Calculations on ordered Sn$_{1.5}$Ge$_{1.5}$N$_{4}$ in R-3m with DFT-r2SCAN (remark: doubtful) yield a c-axis lattice parameter of 14.94 Å.

With DFT-PBEsol, we obtain for InAlS$_{3}$ in P6$_{3}$/mmc (uniaxial strain ∥ [11-20]: +0.5%) a c-axis lattice parameter of 15.20 Å, a mass density of 3.867 g/cm3, a mean nearest-neighbor separation of 2.414 Å, a shortest S–X distance (X in the first shell) of 2.272 Å, a d$_{max}$ from S to its first coordination shell of 2.653 Å and an avg. transverse strain ε$_{T}$ of -0.191 %.

Calculations on ordered PbS$_{0.5}$Se$_{0.5}$ in R-3m (+3% isotropic strain within the (11-20) plane) with DFT-PBE yield a c-axis lattice parameter of 21.81 Å, a mass density of 7.361 g/cm3, a mean nearest-neighbor separation of 3.047 Å, a shortest Pb–X distance (X in the first shell) of 3.024 Å, a d$_{max}$ from Pb to its first coordination shell of 3.171 Å and a strain perpendicular to the (11-20) plane of -2.119 %.

Calculations on ThSbTe in P4/nmm (-1% biaxial strain in the (100) plane) with DFT-r2SCAN yield a c-axis lattice parameter of 9.084 Å, a mass density of 8.891 g/cm3, a mean nearest-neighbor separation of 3.233 Å, a shortest Te–X distance (X in the first shell) of 3.290 Å, a d$_{max}$ from Te to its first coordination shell of 3.326 Å and a strain perpendicular to the (100) plane of 1.000 %.

With DFT-PBEsol, we obtain for ordered Sn$_{0.25}$Si$_{0.25}$Ge$_{0.5}$ in R3m (-1% isotropic strain within the (10-10) plane) a c-axis lattice parameter of 40.09 Å, a mass density of 4.963 g/cm3, a mean nearest-neighbor separation of 2.463 Å, a shortest Ge–X distance (X in the first shell) of 2.374 Å, a d$_{max}$ from Ge to its first coordination shell of 2.628 Å and a strain perpendicular to the (10-10) plane of 0.635 %.

Calculations on Nb5C2N3 in R-3m (+1% biaxial strain in the (10-10) plane) with DFT-PBE yield a c-axis lattice parameter of 39.21 Å, a mass density of 7.883 g/cm3, a mean nearest-neighbor separation of 2.207 Å, a shortest C–X distance (X in the first shell) of 2.183 Å, a d$_{max}$ from C to its first coordination shell of 2.199 Å and a strain perpendicular to the (10-10) plane of -0.744 %.

With DFT-PBEsol, we obtain for Mg4CePtAg2 in R-3m (-0.5% uniaxial strain along [11-20]) a c-axis lattice parameter of 26.31 Å, a mass density of 6.587 g/cm3, a mean nearest-neighbor separation of 2.730 Å, a shortest Pt–X distance (X in the first shell) of 2.554 Å, a d$_{max}$ from Pt to its first coordination shell of 2.790 Å and an avg. transverse strain ε$_{T}$ of 0.209 %.

Calculations on BaCuHfO$_{4}$ in I4mm (at p = 8 GPa) with DFT-PBEsol (remark: doubtful) yield a c-axis lattice parameter of 12.60 Å.

Calculations on La$_{2}$ScAlO$_{6}$ in I4/m (uniaxial strain ∥ [100]: +1%) with DFT-PBEsol yield a c-axis lattice parameter of 7.834 Å, a mass density of 6.214 g/cm3, a mean nearest-neighbor separation of 2.030 Å, a shortest Al–X distance (X in the first shell) of 1.878 Å, a d$_{max}$ from Al to its first coordination shell of 1.928 Å and an avg. transverse strain ε$_{T}$ of -0.241 %.

Calculations on strontium aluminum niobate in P4/mmm (-1% isotropic strain within the (100) plane) with DFT-r2SCAN yield a c-axis lattice parameter of 7.713 Å, a mass density of 5.473 g/cm3, a mean nearest-neighbor separation of 2.067 Å, a shortest O–X distance (X in the first shell) of 1.914 Å, a d$_{max}$ from O to its first coordination shell of 1.977 Å and a strain perpendicular to the (100) plane of 0.585 %.

With DFT-PBEsol, we obtain for shandite-type Ni$_{3}$Sn$_{2}$S$_{2}$ in R-3m (+1% isotropic strain within the (10-10) plane) a c-axis lattice parameter of 13.17 Å, a mass density of 7.099 g/cm3, a mean nearest-neighbor separation of 2.317 Å, a shortest Sn–X distance (X in the first shell) of 2.685 Å, a d$_{max}$ from Sn to its first coordination shell of 2.890 Å and a strain perpendicular to the (10-10) plane of -0.954 %. When unstrained Ni3Sn2S2 (R-3m) is measured, a = 5.459, c = 13.169 Å (diffraction). When unstrained Ni3Sn2S2 (rhombohedral, R-3m) is measured, the density is 6.97 g/cm³ (calculated from X-ray cell).

Calculations on tin(IV) fluoride in I4/mmm (at p = 2 GPa) with r2SCAN+D3(BJ) (remark: doubtful) yield a c-axis lattice parameter of 7.493 Å. Experimentally, SnF4 (tetragonal, I4/mmm) at ambient pressure has a = 4.05, c = 7.93 Å.

Calculations on Ag2InGaSe4 in I-4 (-1.2% biaxial strain in the (110) plane) with DFT-PBEsol yield a c-axis lattice parameter of 11.39 Å, a mass density of 5.822 g/cm3, a mean nearest-neighbor separation of 2.490 Å, a shortest Ga–X distance (X in the first shell) of 2.427 Å, a d$_{max}$ from Ga to its first coordination shell of 2.434 Å and a strain perpendicular to the (110) plane of 1.255 %.

With DFT-PBEsol, we obtain for HfSi$_{2}$N$_{4}$ in R3m (remark: doubtful) a c-axis lattice parameter of 14.91 Å.

With DFT-PBEsol, we obtain for ordered Mo$_{0.5}$W$_{0.5}$O$_{3}$ in P4mm (uniaxial strain ∥ [100]: +1.5%) a c-axis lattice parameter of 3.973 Å, a mass density of 5.584 g/cm3, a mean nearest-neighbor separation of 1.809 Å, a d$_{max}$ from O to its first coordination shell of 1.901 Å and an avg. transverse strain ε$_{T}$ of -0.544 %.

With DFT-PBEsol, we obtain for β1-PdZn (uniaxial strain ∥ [100]: -1%) a c-axis lattice parameter of 3.369 Å, a mass density of 10.41 g/cm3, a mean nearest-neighbor separation of 2.627 Å, a shortest Pd–X distance (X in the first shell) of 2.627 Å, a d$_{max}$ from Pd to its first coordination shell of 2.865 Å and an avg. transverse strain ε$_{T}$ of 0.359 %. In experiments on unstrained PdZn (P4/mmm), a = 2.899, c = 3.346 Å (diffraction).

Calculations on BaFCl in P4/nmm (-1% isotropic strain within the (100) plane) with DFT-PBEsol yield a c-axis lattice parameter of 7.086 Å, a mass density of 4.777 g/cm3, a mean nearest-neighbor separation of 2.779 Å, a shortest F–X distance (X in the first shell) of 2.601 Å, a d$_{max}$ from F to its first coordination shell of 2.628 Å and a strain perpendicular to the (100) plane of 0.858 %. In the lab, unstrained BaFCl (tetragonal, P4/nmm) shows a density of 4.51 g/cm³ (291 K). In the lab, unstrained BaFCl (E0_1 type, P4/nmm) shows a = 4.39, c = 7.23 Å.

With DFT-PBE, we obtain for Mn$_{3}$Co$_{2}$O$_{5}$ in R-3m (-1.5% isotropic strain within the (11-20) plane) a c-axis lattice parameter of 35.58 Å, a mass density of 5.986 g/cm3, a mean nearest-neighbor separation of 2.117 Å, a shortest Mn–X distance (X in the first shell) of 2.095 Å, a d$_{max}$ from Mn to its first coordination shell of 2.256 Å and a strain perpendicular to the (11-20) plane of 2.378 %.

With DFT-PBE, we obtain for WC-type NbN in P-6m2 (-2.4% biaxial strain in the (10-10) plane) a c-axis lattice parameter of 2.812 Å, a mass density of 8.406 g/cm3, a mean nearest-neighbor separation of 2.198 Å, a shortest Nb–X distance (X in the first shell) of 2.198 Å, a d$_{max}$ from Nb to its first coordination shell of 2.223 Å and a strain perpendicular to the (10-10) plane of 1.450 %. As measured, unstrained NbN (NaCl type, Fm-3m) has a density of 8.4 g/cm³. As measured, unstrained NbN (WC type, P-6m2) has a = 2.95, c = 2.772 Å (N-deficient, NbN0.80-NbN0.90).

With DFT-PBE, we obtain for YScAl$_{2}$O$_{6}$ in P-3m1 (+1% isotropic strain within the (10-10) plane) a c-axis lattice parameter of 11.68 Å, a mass density of 4.128 g/cm3, a mean nearest-neighbor separation of 1.944 Å, a shortest Al–X distance (X in the first shell) of 1.860 Å, a d$_{max}$ from Al to its first coordination shell of 1.945 Å and a strain perpendicular to the (10-10) plane of -0.954 %.

With DFT-PBEsol, we obtain for Cu$_{2}$InAlO$_{4}$ in P-3m1 (+1% isotropic strain within the (10-10) plane) a c-axis lattice parameter of 11.63 Å, a mass density of 5.830 g/cm3, a mean nearest-neighbor separation of 1.899 Å, a shortest Al–X distance (X in the first shell) of 1.972 Å, a d$_{max}$ from Al to its first coordination shell of 2.006 Å and a strain perpendicular to the (10-10) plane of -0.959 %.

Calculations on SnCdTiTe$_{4}$ in R3m with rVV10 (remark: doubtful) yield a c-axis lattice parameter of 42.71 Å.

With DFT-PBEsol, we obtain for Pb2TiTaO6 in P4/mmm (-1% uniaxial strain along [100]) a c-axis lattice parameter of 8.008 Å, a mass density of 9.707 g/cm3, a mean nearest-neighbor separation of 2.126 Å, a shortest Pb–X distance (X in the first shell) of 2.682 Å, a d$_{max}$ from Pb to its first coordination shell of 2.965 Å and an avg. transverse strain ε$_{T}$ of 0.255 %.

With DFT-PBE, we obtain for NbMoN$_{2}$ in P-3m1 (-1.2% isotropic strain within the (10-10) plane) a c-axis lattice parameter of 5.692 Å, a mass density of 8.724 g/cm3, a mean nearest-neighbor separation of 2.185 Å, a shortest Mo–X distance (X in the first shell) of 2.176 Å, a d$_{max}$ from Mo to its first coordination shell of 2.181 Å and a strain perpendicular to the (10-10) plane of 0.954 %.